formula & symmetry & case & experiment & theory & remark & result \\
\hline
Zr$_2$TiN$_2$ & C2/m & - & - & r2SCAN+rVV10 & - & formation energy -1.7 eV per atom \\
Sr2Co2I & P63/mmc & - & - & r2SCAN meta-GGA & the magnetic order is undecided & magnetic moment 0.0 μB per atom \\
Hg$_8$Cd$_7$TiTe$_8$S$_8$ & P1 & - & - & r2SCANh & - & largest atomic moment 1.50 μB; magnetisation 0.02 T \\
CuBi (001) & Pmma & - & - & RPA, on RPBE's structures & - & adsorption energy of OH in the RPA 1.17 eV \\
TlSc$_4$Se$_3$ & Cmmm & - & - & r2SCAN meta-GGA & - & shear modulus 42 GPa; Young's modulus 106 GPa \\
YWN$_2$ (012) & Pnma & - & - & r2SCAN meta-GGA & - & surface energy 1.8 J/m² \\
hexagonal cadmium telluride & - & - & CdTe (F-43m): volume 34.01 Å³/atom (diffraction) & r2SCAN meta-GGA & - & volume 35 Å³ per atom \\
Pd7Se4 & P21212 & - & - & r2SCAN meta-GGA & - & formation energy -0.3 eV per atom \\
La$_2$Si$_3$O$_9$ & P$\bar{1}$ & - & - & HSE06 hybrid DFT & - & theoretical band gap 6.2 eV \\
Ta$_2$NbSe$_2$S$_4$ & Cm & - & - & vdW-DF3-opt2 & - & magnetic moment 0.0 μB per atom \\
ordered Ta$_{0.5}$Nb$_{0.5}$S$_2$ (100) & Pmmn & - & - & r2SCAN+D4 & - & ionization energy 6.2 eV \\
Ca$_3$SbN & Pm$\bar{3}$m & - & - & r2SCAN meta-GGA & - & formation energy -1.3 eV per atom \\
silver bismuth tetraiodide & Imma & - & - & r2SCAN meta-GGA & - & density-of-states mass of the electrons 0.71 mₑ; density-of-states mass of the holes 4.17 mₑ; mean hole mass in r2SCAN 1.43 mₑ; electrons' least distance to the next band, among the states near their edge 0.44 eV; electron mass in the lightest direction 0.23 mₑ; electron mass in the heaviest direction 0.73 mₑ \\
SrZrGe$_2$O$_7$ & P2$_1$/c & - & - & HSE06 hybrid DFT & - & formation energy -2.5 eV per atom \\
Y$_7$Zr$_8$VN$_{16}$ & P$\bar{1}$ & - & - & r2SCAN meta-GGA & - & volume 13 Å³ per atom \\
Cu2HgSnTe2S2 & Fmm2 & - & - & r2SCAN+rVV10 & - & theoretical band gap 0.0 eV \\
perovskite praseodymium gallate & - & - & - & a search for hops corrected in HSE06 (with a learned potential, which alone relaxed some or all structures) & - & migration barrier for interstitial Cu along the easiest path, by HSE06 0.531 eV \\
YCBr & C2/m & - & - & r2SCAN+rVV10 & - & bulk modulus 34 GPa \\
Bi$_8$CrSb$_3$S$_{16}$Br$_4$ & C2/m & - & - & r2SCAN+rVV10 & - & density 6.28 g/cm³; energy above competing phases 34 meV/atom; cohesive energy 3.25 eV/atom \\
CrB-type strontium monosilicide (010) & - & - & - & r2SCAN meta-GGA & on (010), N next to Sr, H to Si and Sr & barrier to splitting adsorbed NH3 in r2SCAN 0.71 eV; barrier to splitting gaseous NH3 in r2SCAN 0.08 eV; energy of NH3's fragments side by side in r2SCAN -0.98 eV; transition-state energy for splitting NH3 in r2SCAN 0.078 eV \\
MgCdZn2Te4 & I-42m & - & - & r2SCAN meta-GGA & - & shear modulus 18 GPa; Young's modulus 48 GPa \\
Ba$_3$As$_4$ & Fdd2 & - & - & r2SCAN+rVV10 & - & formation energy -1.2 eV per atom \\
Zn16InAl15O16N16 & Cm & no spin & - & r2SCANh & - & density 4.77 g/cm³ \\
Mn$_6$Ni$_{16}$Si$_7$ (100) & Fm$\bar{3}$m & - & - & r2SCAN meta-GGA & - & surface energy 2.3 J/m² \\